At the DFT-HSE06 level, the Na3As-type trisodium phosphide(0001) surface (Na-terminated, with NaP beneath, from the bulk band edges) shows a CBM depth below vacuum of 1.8 eV. According to DFT-r2SCAN, the BeZnSn$_{2}$As$_{4}$(101) surface (I-42m) (terminated by a half-occupied layer of Sn, with As beneath, from the bulk band edges) has a CBM depth below vacuum of 4.5 eV. Experimentally, MoTe2 (P63/mmc) has an electron affinity of 4.14 eV (film, 5.6 nm, UPS valence edge combined with the Tauc gap). According to r2SCAN+rVV10, the (0001) surface of MoTe2 (P-6m2) (ending in Te over Mo, Te, Te, Mo, Te and Te, from the bulk band edges) has a CBM depth below vacuum of 4.0 eV. According to r2SCAN+rVV10, the Cd(NH$_{3}$)$_{2}$B$_{6}$O$_{10}$N$_{2}$H$_{6}$(110) surface (Fdd2) (terminated by H (out of NH$_{4}$B$_{2}$O$_{2}$), with a half-occupied layer of O, B, NH$_{3}$B$_{2}$O$_{2}$ (out of NH$_{4}$B$_{2}$O$_{2}$) and H$_{2}$O$_{2}$ beneath, from the bulk band edges) has a CBM depth below vacuum of 2.2 eV. At the DFT-r2SCAN level, the (101) surface of Pd2US4 (I41/a) (ending in S over 3 Pd, from the bulk band edges) shows a CBM depth below vacuum of 4.8 eV. According to DFT-HSE06, the potassium orthostannate(-113) surface (P-1) (O-terminated, with K beneath, from the bulk band edges) has a CBM depth below vacuum of 1.1 eV. According to DFT-HSE06, the ZnInON(110) surface (Pmc2$_{1}$) (ZnInON-terminated, with ZnInON beneath, from the bulk band edges) has a CBM depth below vacuum of 4.8 eV. According to DFT-HSE06, the MgNiO$_{2}$(210) surface (P4/mmm) (NiO-terminated, with MgO beneath, from the bulk band edges) has a CBM depth below vacuum of 1.4 eV. According to DFT-HSE06, the Te$_{2}$SO$_{7}$(100) surface (Pmn2$_{1}$) (O-terminated, with Te beneath, from the bulk band edges) has a CBM depth below vacuum of 2.8 eV. At the DFT-HSE06 level, the (001) surface of GaAl3N4 (Pm) (ending in GaN over AlN, from the bulk band edges) shows a CBM depth below vacuum of 1.8 eV. At the r2SCAN+rVV10 level, the Mn$_{3}$Sb$_{4}$(N$_{2}$H$_{4}$)$_{2}$(OH)$_{2}$S$_{8}$(010) surface (P-1) (Mn-terminated, with HS beneath, from the bulk band edges) shows a CBM depth below vacuum of 3.9 eV. According to DFT-HSE06, the (01-11) surface of K2IrF6 (P-3m1) (ending in 2 F over F, from the bulk band edges) has a CBM depth below vacuum of 5.5 eV. According to DFT-HSE06, the iron trialuminide(101) surface (P4$_{2}$/mnm) (Al-terminated, with Al and Al beneath, from the bulk band edges) has a CBM depth below vacuum of 3.5 eV. According to DFT-HSE06, the Sc$_{2}$Si$_{9}$B$_{36}$C(20-1) surface (Cm) (terminated by a half-occupied layer of Sc, with Si$_{3}$B$_{3}$C beneath, from the bulk band edges) has a CBM depth below vacuum of 4.1 eV. According to DFT-HSE06, the La$_{3}$CoAlS$_{7}$(10-10) surface (P6$_{3}$) (S-terminated, with LaS beneath, from the bulk band edges) has a CBM depth below vacuum of 3.5 eV. At the r2SCAN+rVV10 level, the C$_{4}$H$_{14}$Br$_{4}$N$_{2}$Pb(001) surface (P-1) (terminated by a half-occupied layer of Pb, with 2 Br, 2 H, 2 H and 2 N beneath, from the bulk band edges) shows a CBM depth below vacuum of 2.3 eV. At the DFT-HSE06 level, the AgAlSeS(11-1) surface (Cc) (S-terminated, with Al beneath, from the bulk band edges) shows a CBM depth below vacuum of 4.0 eV. At the DFT-r2SCAN level, the La$_{3}$GaO$_{6}$(010) surface (Cmc2$_{1}$) (terminated by 2 O, with O beneath, from the bulk band edges) shows a CBM depth below vacuum of 1.2 eV. At the DFT-r2SCAN level, the K$_{3}$Nb$_{3}$O$_{6}$(BO$_{3}$)$_{2}$(10-11) surface (P-62m) (terminated by a half-occupied layer of NbO, with K beneath, from the bulk band edges) shows a CBM depth below vacuum of 3.2 eV. At the r2SCAN+rVV10 level, the ordered SnTe$_{0.5}$Se$_{1.5}$(20-1) surface (Pm) (Sn-terminated, with Se, Se, Sn and Te beneath, from the bulk band edges) shows a CBM depth below vacuum of 5.2 eV. According to r2SCAN+U, the (011) surface of NiGa2O4 (Imma) (ending in half a plane of Ni2Ga over O, from the bulk band edges) has a CBM depth below vacuum of 3.0 eV. At the DFT-HSE06 level, the (110) surface of Hg2CdSeS2 (Cmc21) (ending in HgCdSeS over Hg2S2, from the bulk band edges) shows a CBM depth below vacuum of 5.2 eV. According to DFT-HSE06, the LiBeAs(100) surface (P4/nmm) (LiBeAs-terminated, with LiBeAs beneath, from the bulk band edges) has a CBM depth below vacuum of 3.0 eV. At the DFT-r2SCAN level, the BiMg$_{2}$VO$_{6}$(100) surface (Pnma) (O-terminated, with O and V beneath, from the bulk band edges) shows a CBM depth below vacuum of 4.8 eV.